ThCr2Si2-type LaNi2As2: theory against experiment

Lattice constant c. Calculations give 10.15 Å with DFT (r2SCAN) and 9.971 Å with DFT (PBEsol). Measurements give 9.93 Å (tetragonal ThCr2Si2-type, diffraction).